{"formula": "BSi2P", "sg": "I-42d", "xc": "mBJ", "calculated bandgap energy [eV]": 1.04}
{"formula": "YLuPAsO8", "sg": "I-4m2", "xc": "r2SCAN", "calculated bandgap energy [eV]": 5.15}
{"formula": "Li2Cd2PBi", "sg": "R3m", "xc": "HSE06", "calculated bandgap energy [eV]": 0.00}
{"formula": "LiZrSe2", "sg": "P-3m1", "xc": "SCAN+rVV10", "calculated bandgap energy [eV]": 0.00}
{"formula": "orthorhombic perovskite yttrium indate", "case": "+1.6% biaxial strain in the (010) plane, other dimensions held", "xc": "optB88-vdW", "calculated bandgap energy [eV]": 2.65, "experiment": "unstrained YInO3 (P63cm): band gap 3.8 eV (powder, diffuse reflectance edge)"}
{"formula": "HgI2Br", "sg": "P1", "xc": "HSE06+D3", "calculated bandgap energy [eV]": 2.88}
{"formula": "TaVMoRu", "sg": "P4mm", "case": "+1.5% biaxial strain in the (100) plane", "xc": "HSE06", "calculated bandgap energy [eV]": 0.00}
{"formula": "SrP", "sg": "C2/m", "xc": "HSE06", "calculated bandgap energy [eV]": 0.00}
{"formula": "Zn6S2Te3Se", "sg": "Cm", "xc": "HSE06", "calculated bandgap energy [eV]": 1.38}
{"formula": "TiSn3S3Se5", "sg": "P3m1", "case": "+1.6% uniaxial strain along [1-100]", "xc": "optPBE-vdW", "remark": "doubtful: the cells may differ in a second way, such as a distortion that only some of them made, so their differences needn't come from the stated change", "calculated bandgap energy [eV]": 0.34}
{"formula": "FrKBr2", "sg": "R-3m", "case": "on the lattice of FrKI2", "xc": "r2SCAN", "calculated bandgap energy [eV]": 4.23}
{"formula": "BeZn3Se4", "sg": "I-42m", "xc": "HSE06", "calculated bandgap energy [eV]": 2.91}
{"formula": "indium gallium zinc oxide (InGaZnO4)", "sg": "R3m", "case": "-2% biaxial strain in the (0001) plane", "xc": "vdW-DF3-opt2", "calculated bandgap energy [eV]": 1.12, "experiment": "unstrained InGaZnO4 (phase not stated): band gap 3.4 eV"}
{"formula": "two-layer pseudowollastonite (monocalcium silicate)", "case": "+1% biaxial strain in the (001) plane", "xc": "evGW0@r2SCAN", "calculated bandgap energy [eV]": 7.58}
{"formula": "Au2CaSnS3Te", "sg": "Cm", "xc": "HSE06", "calculated bandgap energy [eV]": 1.59}
{"formula": "BaMgSbF", "sg": "P4/nmm", "xc": "HSE06", "calculated bandgap energy [eV]": 1.77}
{"formula": "Sr3SbBr3", "sg": "Pm-3m", "xc": "HSE06", "calculated bandgap energy [eV]": 2.28}
{"formula": "lead monotelluride (PbTe)", "sg": "P42/mnm", "case": "on the lattice of HgTe", "xc": "r2SCAN+D3(BJ)", "calculated bandgap energy [eV]": 0.00, "experiment": "unstrained PbTe (phase not stated): band gap 0.32 eV (300 K, conduction band minimum at L)"}
{"formula": "Ba2CaSbBr2Cl", "sg": "P4/mmm", "case": "on the lattice of Sr2CaSbBr2Cl", "xc": "HISS", "calculated bandgap energy [eV]": 1.30}
{"formula": "ScZn5", "sg": "F-43m", "xc": "r2SCAN-L", "calculated bandgap energy [eV]": 0.00}
{"formula": "W3MoS2Se6", "sg": "P3m1", "case": "-0.75% biaxial strain in the (0001) plane", "xc": "HSE06+D3(BJ)", "calculated bandgap energy [eV]": 1.21}
{"formula": "BeZn3S4", "sg": "R3m", "case": "+2.4% uniaxial strain along [1-100], other dimensions held", "xc": "PBE0", "calculated bandgap energy [eV]": 4.36}
{"formula": "AgCuCdSiTe4", "sg": "I-4", "case": "+1% biaxial strain in the (110) plane", "xc": "mBEEF", "calculated bandgap energy [eV]": 0.61}
{"formula": "La2MgScNi4Ga4", "sg": "C2/m", "xc": "PBEsol", "calculated bandgap energy [eV]": 0.00}
{"formula": "Ra2MgF6", "sg": "I4/mmm", "case": "on the lattice of Ba2MgF6", "xc": "HISS", "calculated bandgap energy [eV]": 9.92}
{"formula": "Be4SO3", "sg": "Amm2", "case": "+2% biaxial strain in the (001) plane, other dimensions held", "xc": "r2SCAN", "calculated bandgap energy [eV]": 3.54}
{"formula": "Y2ScInN4", "sg": "Pmmm", "xc": "HSE06", "calculated bandgap energy [eV]": 1.77}
{"formula": "In3GaAs4", "sg": "R3m", "xc": "PBEsol", "calculated bandgap energy [eV]": 0.00, "experiment": "In0.75Ga0.25As (alloy, F-43m): band gap 0.57 eV (12 K, band-to-band photoluminescence peak)"}
{"formula": "CdZn2SeTe2", "sg": "I-4m2", "xc": "HSE12", "calculated bandgap energy [eV]": 1.98}
{"formula": "stibnite diantimony trisulfide", "xc": "PBEsol0", "calculated bandgap energy [eV]": 2.59, "experiment": "band gap 1.62 eV"}
{"formula": "BeLi2Cl4", "sg": "I-42m", "case": "on the lattice of BeLi2Br4", "xc": "HSE06", "calculated bandgap energy [eV]": 6.84}
{"formula": "RhAsS", "sg": "Pca21", "xc": "DD-RSH-CAM+SOC", "calculated bandgap energy [eV]": 1.70, "experiment": "RhAsS (phase not stated): band gap 1.2 eV"}